Be2SiO4 in R-3 / vdW-DF2 / volume per atom 9.2 Å³/atom; vs observed: volume 8.75 Å³/atom (298 K, diffraction)
SrMg3SiN4 in I41/a, No. 88 / rVV10 / volume per atom 12.8 Å³/atom; vs observed: volume 12.40 Å³/atom (293 K, diffraction)
Tl3AsS4 in Pnma / DFT-PBE / volume per atom 30.3 Å³/atom; vs observed: volume 27.39 Å³/atom (diffraction)
chalcopyrite AgGaS2 in I-42d, No. 122 / r2SCAN+rVV10 / volume per atom 21.2 Å³/atom; vs observed: volume 21.30 Å³/atom (diffraction)
orthorhombic perovskite CaZrO3 / HSE06+D3 / volume per atom 12.5 Å³/atom; vs observed: volume 12.87 Å³/atom (diffraction)
Gd5Si3 in P63/mcm / PET-OMat (a learned potential that was trained on PBE), at its own relaxed structure and not DFT's / volume per atom 25.2 Å³/atom; vs observed: volume 25.19 Å³/atom (diffraction)
ZrIrSn in P-62c, No. 190 / BLYP / volume per atom 20.4 Å³/atom; vs observed: ZrIrSn (P-62m): volume 18.88 Å³/atom (diffraction)
Pd in Fm-3m, No. 225 / DFT-PBEsol / volume per atom 14.6 Å³/atom; vs observed: volume 14.75 Å³/atom (diffraction)
hexagonal Na3Sb in P63/mmc / r2SCAN-L / volume per atom 28.6 Å³/atom; vs observed: volume 29.48 Å³/atom (diffraction)
CdCl2-type CoCl2 / revPBE (remark: it relaxed far from the starting structure) / volume per atom 29.6 Å³/atom; vs observed: volume 21.09 Å³/atom (diffraction)
Li2In2GeS6 in Cc, No. 9 / HSEsol / volume per atom 22.2 Å³/atom; vs observed: volume 22.29 Å³/atom (296 K, diffraction)
Cd4As2I3 in Pa-3 / r2SCANh / volume per atom 31.4 Å³/atom; vs observed: volume 30.46 Å³/atom (diffraction)
Ga2Sn2S5 in Pna21, No. 33 / rev-vdW-DF2 / volume per atom 23.6 Å³/atom; vs observed: volume 23.33 Å³/atom (diffraction)
rock-salt NbC in Fm-3m / rev-vdW-DF2 / volume per atom 11.2 Å³/atom; vs observed: volume 11.16 Å³/atom (diffraction)
CdCl2 in R-3m, No. 166 / DFT-HSE06 / volume per atom 29.2 Å³/atom; vs observed: volume 24.94 Å³/atom (diffraction)
La2Ti2O7 in P21 / HSEsol / volume per atom 12.3 Å³/atom; vs observed: volume 12.65 Å³/atom (diffraction)
L12 TmPt3 / revPBE+D3 / volume per atom 16.2 Å³/atom; vs observed: volume 16.48 Å³/atom (diffraction)
Ba4Cu3Ge20 clathrate / revPBE+D3 / volume per atom 22.3 Å³/atom; vs observed: volume 22.53 Å³/atom (diffraction)
monoclinic GeP / DFT-PBE / volume per atom 24.5 Å³/atom; vs observed: volume 20.75 Å³/atom (90 K, diffraction)
BeTe in F-43m, No. 216 / PBE+D3 / volume per atom 21.8 Å³/atom
paramelaconite (Cu4O3) / HSE06+D3 / volume per atom 11.6 Å³/atom; vs observed: volume 12.09 Å³/atom (diffraction)
pyrite-type RuO2 / r2SCAN+D4 / volume per atom 9.4 Å³/atom; vs observed: RuO2 (P42/mnm): volume 10.45 Å³/atom (diffraction)
CsCl-type YCu / r2SCANh / volume per atom 20.9 Å³/atom
orthorhombic LaGaO3 in Pnma, No. 62 / PBEsol, at 300 K with vibrations, on the crystal relaxed again in that / volume per atom 11.9 Å³/atom; vs observed: volume 11.74 Å³/atom (diffraction)
AlOCl in Pmmn, No. 59 / optB88-vdW / volume per atom 15.0 Å³/atom; vs observed: volume 16.71 Å³/atom (diffraction)
Na3WO4Cl in P4/nmm, No. 129 / B3LYP / volume per atom 17.1 Å³/atom; vs observed: volume 16.83 Å³/atom (293 K, diffraction)
L12 YPd3 / revTPSS / volume per atom 16.8 Å³/atom; vs observed: volume 16.83 Å³/atom (diffraction)
As2O5 in P212121, No. 19 / optB86b-vdW / volume per atom 12.4 Å³/atom; vs observed: volume 12.07 Å³/atom (diffraction)
nine-layer rhombohedral BaRuO3 / r2SCAN0 / volume per atom 13.9 Å³/atom; vs observed: volume 13.78 Å³/atom (diffraction)
CsSmGeSe4 in P212121, No. 19 / DFT-r2SCAN / volume per atom 32.2 Å³/atom; vs observed: volume 31.04 Å³/atom (298 K, diffraction)
NiNb2O6 in Pbcn, No. 60 / vdW-DF3-opt2 / volume per atom 11.1 Å³/atom; vs observed: volume 11.16 Å³/atom (diffraction)
hexagonal YAlO3 in P63/mmc, No. 194 / DFT-PBEsol / volume per atom 11.7 Å³/atom; vs observed: volume 12.34 Å³/atom (diffraction)